Calculated properties

A sheet of beta-indium(II) selenide (3 layers) was studied in PBE+D3, where its computed lowest direct band-gap energy E_dir equals 0.964 eV. As measured, bulk InSe (P63/mmc) has a band gap of 1.27 eV (300 K, optical absorption).

The (100) surface of CsCNS (space group Pnma) (7.9 Å film) was studied in PBEsol, where its ionisation energy equals 5.47 eV.